compound; space group; system; experiment; method; remark; result
Bi2 Ge1 O5; No. 36; -3% (001) biaxial strain; Bi2 Ge1 O5 (Cmc21): a = 15.667, b = 5.493, c = 5.376 Å (diffraction, on the paper's own axes); r²SCAN; -; "unit-cell edge length a 15.26 Å; unit-cell parameter b 5.356 Å; unit-cell parameter c 5.497 Å; crystal density 8.436 g/cm3; average nearest-neighbor distance 1.959 Å; shortest Ge nearest-neighbour distance 1.719 Å"
Li3 Nb2 Pt1; No. 25; -; -; vdW-DF-cx; -; DOS near EF (about ±0.2 eV) 0.605 states/eV per atom
Hf3SSe3Te2; Cm; -; -; HSE06+D3(BJ); -; calculated VBM–CBM gap 0.44 eV
C5H5BO4; No. 14; +2.4% (001) biaxial strain; -; rVV10; -; electron effective mass 5.59 mₑ
Bi1 La1 Rb2 Te4; No. 10; P = 1 GPa; -; PBEsol; -; bulk modulus K 32 GPa
Ag1 Nb3 Ru4; No. 139; -; -; HSE06; -; DOS near EF (about ±0.2 eV) 0.171 states/eV per atom
Cs4MgCdPb2; C2/m; -; -; r²SCAN; -; "Voigt–Reuss–Hill shear modulus 4.68 GPa; polycrystalline Young's modulus (Hill) 12.29 GPa; isotropic Poisson ratio (VRH) 0.312; speed of sound (longitudinal, polycrystalline) 1.921 km s⁻¹; S-wave velocity of the polycrystalline material 1.004 km s⁻¹"
As1 S1 Sc2; No. 166; -; -; MACE-MPA-0 (machine-learned potential); without LO-TO splitting; top zone-centre optical mode 255 1/cm
Ge1 La2 Pd4 Sb3; No. 115; -; -; PBEsol; -; lowest optical phonon frequency at Γ (imaginary shown as negative) 20.81 1/cm
Ba1 F6 Zr1; No. 225; -2.25% (110) biaxial strain; unstrained Ba1 F6 Zr1 (Cmme): volume = 15.02 Å³/atom (293 K, diffraction); r²SCAN; -; cell volume per atom 23.9 A^3/atom
Ge3 Pb1 Te4; No. 160; P = 1 GPa; -; PET-OMat-S (machine-learned potential); -; cell volume per atom 30.2 A^3/atom
Ba1 Mn1 Sb2; No. 129; -; -; LDA; -; net magnetization 0.00 μ_B/atom